First-principles data

formula	space group	system	theory	result	experiment
Pd3AgCu2	P-3m1	+1.2% shear strain between [11-20] and [0001]	PBEsol	lowest ω$_{opt}$(Γ) (< 0 if imaginary) 50.18 cm^-1	-
CdZn$_4$S$_2$Te$_3$	R3m	-1.6% (10-10) biaxial strain	PBEsol	lowest ω$_{opt}$(Γ) (< 0 if imaginary) 25.99 cm^-1	-
Ba$_2$GaSn	Amm2	-	PBEsol	lowest ω$_{opt}$(Γ) (< 0 if imaginary) 58.43 cm^-1	-
Al$_4$N$_3$As	Pmm2	-	PBEsol	lowest ω$_{opt}$(Γ) (< 0 if imaginary) 126.2 cm^-1	-
Pt$_2$NiGa	P4/mmm	[001], [100] shear strain component = +2.25%	MACE-MPA-0 (machine-learned potential)	lowest ω$_{opt}$(Γ) (< 0 if imaginary) 83.01 cm^-1	-
ZnCd3SSe2Te	Cm	+2% uniaxial strain along [010]	Stillinger-Weber (force field)	lowest ω$_{opt}$(Γ) (< 0 if imaginary) 66.92 cm^-1	-
CaY$_2$Ag$_2$Au	I4mm	-	PBEsol	lowest ω$_{opt}$(Γ) (< 0 if imaginary) 29.43 cm^-1	-
MgSiO$_3$ post-perovskite	-	+2% axial strain in the [010] direction	r2SCAN	lowest ω$_{opt}$(Γ) (< 0 if imaginary) 188.9 cm^-1; relative permittivity ε$_r$ (electronic contribution, averaged over directions) 3.190; direction-averaged n(0) 1.786	unstrained MgSiO3 (Pbca): electronic permittivity = 2.66 (along c, 60 K, polarised infrared reflectance); unstrained MgSiO3 (enstatite): refractive index = 1.66 (at 589 nm, single listed value)